Computed values

Formula  Space group  System  Theory  Remark  Result  lab value
Nb4V2C3  -  slab model of the (10-10) surface, about 9 Å thick ({11-20} on the underlying hexagonal axes), with W for the outermost Nb  r2SCAN  -  density of electronic states g(E) within roughly 0.2 eV on either side of the Fermi level 0.519 states/eV per atom; spin polarization near the Fermi level 16.22 %; largest atomic spin magnetic moment 1.206 μ_B  -
W3Mo2Ge2Si8 (001)  C2/m  11.4 Å film  r2SCAN  -  work function 4.2 eV  -
SrAu2SiSe4  I222  -  PBEsol+D3  doubtful: it includes the strain energy of another functional's geometry  heat of formation -0.6 eV atom⁻¹  -
Ba3AlN3  P63/m  (11-20) surface, 8.0 Å film  PBEsol+D3(BJ)  -  work function 1.5 eV  -
Sc3Cu6Ga5  C2/m  neutral Sc interstitial, 28-atom cell  PBEsol  -  density of electronic states g(E) within roughly 0.4 eV on either side of the Fermi level 0.454 states/eV per atom  -
Zr2AuGe2  P4/mbm  (100) surface, 3.4 Å film  MS1  -  work function 4.6 eV  -
NpI3  Cmcm  2D sheet, 1 layer  HISS  -  ionisation energy 6.9 eV  -
SrNb2O6  P21/c  S incorporated on the O sublattice (site 5 of 6), 1 in 24  HSE06  -  calculated maximum bandgap in the neighbourhood of the Fermi energy 3.137 eV; calculated occupied-unoccupied gap 3.137 eV  undoped SrNb2O6 (P21/c): band gap 4.18 eV (powder, UV-vis diffuse reflectance absorption edge)
tetragonal InTe  I4/mcm  Al incorporated on the In sublattice (4-fold site), 1 in 16  r2SCAN  -  a 8.606 Å; unit-cell edge length c 7.161 Å; ⟨dNN⟩ (dopant site, 4-fold coordination) 2.660 Å; change in average atomic volume -0.714 %  -
Zn5SeTe4  I-4m2  -  r2SCAN  -  a 4.267 Å; unit-cell edge length c 30.04 Å  -
Y2ScTi3Pt3  Amm2  -  mBEEF  -  density of electronic states g(E) within roughly 0.4 eV on either side of the Fermi level 0.944 states/eV per atom  -
MgAg6Bi  P-6m2  Au incorporated on the Ag sublattice (site 2 of 2), 1 in 18  r2SCAN+SOC  -  density of electronic states g(E) within roughly 0.4 eV on either side of the Fermi level 0.316 states/eV per atom  -
Ag4Si (001)  P-421c  8.6 Å film  LDA  -  work function 4.4 eV  -
RbCaVI6  P312  -  r2SCAN  -  volumetric mass density 3.799 g/cm^3; average nearest-neighbour interatomic distance 2.933 Å; a 7.700 Å; unit-cell edge length c 7.985 Å; average I nearest-neighbor distance 2.801 Å  -
V3WAl2C2  P3m1  neutral antisite W on the Al sublattice (next to 6 Al and 6 V), 32-atom cell  r2SCAN+SOC  -  density of electronic states g(E) within roughly 0.4 eV on either side of the Fermi level 0.554 states/eV per atom  -
CaB2C2 (100)  I4/mcm  5.3 Å film  GAM  -  conduction band minimum below the vacuum level 2.7 eV  -
Mg4Au5Cu  P4/mmm  Li substituting for Mg (8-fold site), 1 in 16  r2SCAN+SOC  -  density of electronic states g(E) within roughly 0.4 eV on either side of the Fermi level 0.265 states/eV per atom  -
TiAuIn2  P4/mmm  Pb incorporated on the In sublattice, 1 in 16  HISS  -  density of electronic states g(E) within roughly 0.4 eV on either side of the Fermi level 0.427 states/eV per atom  -
La2Rh2In (100)  P4/mbm  11.4 Å film  HSE06  -  density of electronic states g(E) within roughly 0.2 eV on either side of the Fermi level 0.482 states/eV per atom  -
Nb2AsP  Cm  -  PET-MAD-S 1.6 (machine-learned potential)  -  arithmetic mean of the Voigt and Reuss shear moduli 94.41 GPa; VRH Young's modulus 237.3 GPa; Poisson's ratio (Hill) 0.257; speed of sound (longitudinal, polycrystalline) 6.321 km/s; shear sound speed (polycrystalline) 3.615 km/s; θD from the mean sound velocity 467.2 K  -
CrMn2Al  P4/mmm  -  WC  doubtful  density of electronic states g(E) within roughly 0.4 eV on either side of the Fermi level 1.223 states/eV per atom; spin polarization near the Fermi level -29.36 %; largest atomic spin magnetic moment 2.749 μ_B  -
Cs2Tl3Cl5 (100)  C2/m  6.7 Å film  HSE06  -  average nearest-neighbour interatomic distance 3.077 Å; film thickness measured between the outermost atomic centers 5.655 Å; minimum nearest-neighbour distance 2.897 Å  -
Ni5PtAl2  I4/mmm  -  PBEsol  -  average volume per atom 12 Å³ per atom  -
Sr5Ge2Si  I4/mcm  -  SG4  -  density of electronic states g(E) within roughly 0.4 eV on either side of the Fermi level 0.533 states/eV per atom  -
LaScSe2 (11-20)  R-3m  7.9 Å film  r2SCAN  -  average nearest-neighbour interatomic distance 2.733 Å; film thickness measured between the outermost atomic centers 6.273 Å; minimum nearest-neighbour distance 2.563 Å  -
CeCuOS  P4/nmm  -  HSE06  -  largest atomic spin magnetic moment 0.906 μ_B  -
LiCNS  Pnma  (010) surface, 7.3 Å film  vdW-DF3-opt2  doubtful: the cells may differ in a second way, such as a distortion that only some of them made, so their differences needn't come from the stated change  calculated lowest direct bandgap 4.243 eV  -
CaPdO3  Cmcm  neutral O monovacancy (4-fold site), 30-atom cell  HSE06  -  calculated maximum bandgap in the neighbourhood of the Fermi energy 0.867 eV; calculated occupied-unoccupied gap 0.867 eV  -
La4IrSe2S  P2/m  Cl incorporated on the Se sublattice (site 2 of 2), 1 in 8  PBEsol  -  density of electronic states g(E) within roughly 0.4 eV on either side of the Fermi level 0.711 states/eV per atom  -
Ag3AsO4  P-43n  Sc incorporated on the As sublattice, 1 in 4  HSE06  -  density of electronic states g(E) within roughly 0.4 eV on either side of the Fermi level 0.337 states/eV per atom  -
LaNi6Ge4  P-6m2  -  HISS  -  density of electronic states g(E) within roughly 0.4 eV on either side of the Fermi level 0.419 states/eV per atom  -
Cs2TlRuF6 (110)  Fm-3m  9.8 Å film  r2SCAN  -  conduction band minimum below the vacuum level 3.7 eV  -